Computed values

According to HSE06+D3, InAlSeS2 (Cmc21) has a theoretical band-gap energy of 2.65 eV.
According to r2SCAN+rVV10, monoclinic BaSn3S4 (#11) has a formation energy from the elements of -0.97 eV/atom.
At the PBEsol+DMFT at 600 K with U = 6.6 eV and a fixed double counting level, Fe8Co2Ge (C2/m) (u: 6.6, double counting: fixed, bands: pbesol, kelvin: 600) shows a smaller of the magnetic-ion shares of the valence and conduction band edge states in DMFT, taken as 0 when no gap exists or a wide band sets it of 0.00 %.
At the r²SCAN level, monoclinic Th2B2C3 (#12) shows a V/N of 13.7 Å³ per atom.
According to r2SCAN+U, hexagonal Co3MnO8 (#186) has a largest atomic magnetic moment of 2.63 μB and a μ0M of 0.00 T.
According to DD-r2SCANH with spin-orbit coupling, trigonal AlGeO3 (#162) has a theoretical band-gap energy of 6.65 eV.
At the rev-vdW-DF2 level, orthorhombic HfTe5 (#63) shows a V/N of 33.3 Å³ per atom. Experiment gives it a volume of 32.95 Å³/atom (diffraction).
At the r²SCAN level, tetragonal Mg5Au4Ge (#123) shows a V/N of 17.8 Å³ per atom.
According to r²SCAN, tetragonal Au7CdAl2 (#139) has a formation energy from the elements of -0.25 eV/atom.
At the r²SCAN level, monoclinic ZrFe5Si3 (10-1) (#11) shows an electron work function of 3.66 eV.